- CdZn4SeTe4 (space group R3m), +2.4% biaxial strain in the (10-10) plane, other dimensions held: DFT-r2SCAN (remark: without LO-TO splitting) highest phonon wavenumber at q = 0 (without LO–TO splitting) 206 cm^-1
- Ge9Sn5 (space group R3m, rhombohedral): DFT-r2SCAN (remark: without LO-TO splitting) highest phonon wavenumber at q = 0 (without LO–TO splitting) 275 cm^-1
- CsLiOsO4 (space group I-4, tetragonal): DFT-PBEsol (remark: without LO-TO splitting) highest phonon wavenumber at q = 0 (without LO–TO splitting) 887 cm^-1
- Zn3TeS2 (space group I212121, orthorhombic): DFT-PBEsol (remark: without LO-TO splitting) highest phonon wavenumber at q = 0 (without LO–TO splitting) 324 cm^-1
- Sc4ZrTiIn6 (space group I4/mmm): DFT-r2SCAN (remark: without LO-TO splitting) highest phonon wavenumber at q = 0 (without LO–TO splitting) 247 cm^-1
- Sb3GaAlN5 (space group R3m, rhombohedral): PET-OMat-S (machine-learned potential) (remark: without LO-TO splitting) highest phonon wavenumber at q = 0 (without LO–TO splitting) 691 cm^-1
- Ga4BAs3Sb2 (space group R3m): DFT-r2SCAN (remark: without LO-TO splitting) highest phonon wavenumber at q = 0 (without LO–TO splitting) 606 cm^-1
- BaScLiSSe2 (space group Cmcm, orthorhombic): DFT-PBEsol (remark: without LO-TO splitting) highest phonon wavenumber at q = 0 (without LO–TO splitting) 450 cm^-1
- vacancy-ordered double perovskite rubidium hexachlorostannate (space group Fm-3m, cubic), -2% uniaxial strain along [001]: DFT-r2SCAN (remark: without LO-TO splitting) highest phonon wavenumber at q = 0 (without LO–TO splitting) 311 cm^-1 [measured: unstrained Rb2SnCl6 (Fm-3m): highest zone-centre phonon = 318.2 cm⁻¹ (single crystal, 295 K, Raman)]
- VPd2Zn (space group P4/mmm, tetragonal): DFT-r2SCAN (remark: without LO-TO splitting) highest phonon wavenumber at q = 0 (without LO–TO splitting) 269 cm^-1
- Ag3AuSe2 (space group R32, rhombohedral): PET-OMAD-S+D3(BJ) (machine-learned potential) (remark: without LO-TO splitting) highest phonon wavenumber at q = 0 (without LO–TO splitting) 238 cm^-1
- Sr2Ga2Al2TeS7 (space group Cm, monoclinic): DFT-r2SCAN (remark: without LO-TO splitting) highest phonon wavenumber at q = 0 (without LO–TO splitting) 465 cm^-1